HSE06 hybrid DFT run on Y2ZnSi (C2/m, no. 12) finished: volume = 21.9 Å3/atom
TM run on Fe6NiPtN2 (Fm-3m, no. 225) finished: volume = 10.8 Å3/atom
rigid-ion Morse (force field) run on Zn4SiGe3O12 (R3) finished: volume = 9.3 Å3/atom
r2SCAN meta-GGA run on Hf2Au3Cu (P4mm, no. 99) finished: volume = 17.6 Å3/atom
PET-OMat-S (machine-learned potential) run on LiO3 (Imm2) (remark: doubtful: it relaxed to a cell whose proportions differ from the given one's by over 8%) finished: volume = 10.3 Å3/atom; vs measured: volume = 9.78 Å³/atom (diffraction)
DFT (PBEsol) run on SrMg2Zn2 (I4/mmm) finished: volume = 23.4 Å3/atom
HSE06+D3 run on HfSn2Se6 (R-3, no. 148) finished: volume = 26.8 Å3/atom
r2SCAN meta-GGA run on WAu5Pd2 (Fmmm, no. 69) finished: volume = 16.6 Å3/atom
PET-OMAD-S (machine-learned potential) run on ZnCPN (Fdd2) finished: volume = 17.7 Å3/atom
MACE-MPA-0 (machine-learned potential) run on Cu3NiTe4 (P-43m) finished: volume = 25.5 Å3/atom
HSE06 hybrid DFT run on Mg3Se2Te (Cc) finished: volume = 28.6 Å3/atom
PET-OMAD-S (machine-learned potential) run on ordered LiSrAs0.25P0.75 (Pm, no. 6) finished: volume = 21.3 Å3/atom
MACE-MPA-0 (machine-learned potential) run on RbAgC2 (P4/mmm) finished: volume = 27.1 Å3/atom
PET-MAD-S 1.6 (machine-learned potential) run on V2NbGa2 (P4/mbm, no. 127) finished: volume = 14.8 Å3/atom
MACE-MPA-0 (machine-learned potential) run on zircon LuVO4 finished: volume = 13.2 Å3/atom; vs measured: volume = 12.80 Å³/atom (298 K, diffraction)
HSE06 hybrid DFT run on HgZn4Se2Te3 (R3m) finished: volume = 27.8 Å3/atom
DFT (PBEsol) run on ordered Ba0.8Sr0.2Zn (P4/mmm, no. 123) finished: volume = 30.9 Å3/atom
DFT (PBEsol) run on CdMgZn4Te6 (Cm, no. 8) finished: volume = 29.8 Å3/atom
r2SCAN meta-GGA run on ordered CdS0.25Se0.5Te0.25 (Amm2, no. 38) finished: volume = 29.5 Å3/atom
HSE06+D3 run on Ti2ZrS3Se3 (R3) finished: volume = 22.0 Å3/atom
r2SCAN meta-GGA run on ordered In0.5Ga0.5S0.5Se0.5 (Pmn2_1, no. 31) (remark: doubtful: it relaxed to a cell whose proportions differ from the given one's by over 8%) finished: volume = 25.0 Å3/atom
PET-OMat-S (machine-learned potential) run on CaAg2Ge2 (Fmmm, no. 69) finished: volume = 21.0 Å3/atom; vs measured: CaAg2Ge2 (I4/mmm): volume = 20.49 Å³/atom (diffraction)
DFT (PBEsol) run on CsNiAs (P-1, no. 2) finished: volume = 28.9 Å3/atom
DFT (PBEsol) run on GaAlBAs3 (Imm2) finished: volume = 19.5 Å3/atom